Computed values

Crystal & Symmetry & measured & Functional & Volume per atom [Å³ per atom] \\
\hline
Cs2BaTa6O3Br15 & P-31c & - & r2SCAN+rVV10 & 27.1 \\
U₂BaB₂O₁₀ & C2/m & - & r²SCAN & 16.4 \\
AgLa₂Si & Amm2 & - & r²SCAN & 27.8 \\
TcZr₃ & Immm & - & r²SCAN & 20.6 \\
Rb3BrClF & P21/m & - & r2SCAN+rVV10 & 32.3 \\
Sn₄InSr₂ & P2₁/m & - & r²SCAN & 30.9 \\
SnRh₄Fe₃ & P4/mmm & - & r²SCAN & 14.1 \\
Rb8Rh3O8 & C2/m & - & r2SCAN+rVV10 & 23.0 \\
BaEr2ZnO5 & Pnma & volume = 13.72 Å³/atom (diffraction) & r²SCAN & 13.4 \\
TlPtFr & C2/m & - & r²SCAN & 34.6 \\
ZnCo₃Mn & Cmcm & - & r²SCAN & 11.7 \\
GaLa₈Ge₅ & I4̄ & - & r²SCAN & 29.6 \\
Zn₁₂Pt₇Ba₂ & P6̄ & - & r²SCAN & 17.5 \\
Sn₃Ni₅ & C2/c & - & r²SCAN & 14.3 \\
LaBa₂TeO₆ & C2/m & - & r²SCAN & 16.7 \\
Rh₅RuB₄ & C2/m & - & r²SCAN & 11.1 \\
Mg2Cu2Al & Immm & - & r²SCAN & 16.2 \\
Rb2MgCdAs2 & P-4m2 & - & r2SCAN+rVV10 & 28.4 \\
TaCr2Si6 & C222 & - & r²SCAN & 12.7 \\
CaFeF4 & I4/mcm & - & r2SCAN+U & 12.7 \\
La2HfN2Se2 & I4/mmm & - & r²SCAN & 20.1 \\
TiZrRa₂O₆ & Fm3̄m & - & r²SCAN & 14.2 \\
PdIr₂Rh & R3̄m & - & r²SCAN & 14.2 \\
MoCsF₄ & P2₁/c & - & r2SCAN+U & 18.2 \\
Al₁₂Ga₆Ag & R3̄ & - & r²SCAN & 17.4 \\
HfNa₃F₈ & Cmcm & - & r²SCAN & 15.3 \\
CoHf6N4 & Cmcm & - & r²SCAN & 13.3 \\
Pt₅RuNi₆ & Immm & - & r²SCAN & 13.0 \\
GaIr₅Mg₂Si₂ & P4/mbm & - & r²SCAN & 14.8 \\
Ga₂CoLa₆ & P6̄2m & - & r²SCAN & 28.5 \\
Y₄SiTe₃ & P2/c & - & r2SCAN+rVV10 & 28.2 \\
MnBa₂O₄ & Pna2₁ & - & r2SCAN+U & 16.8 \\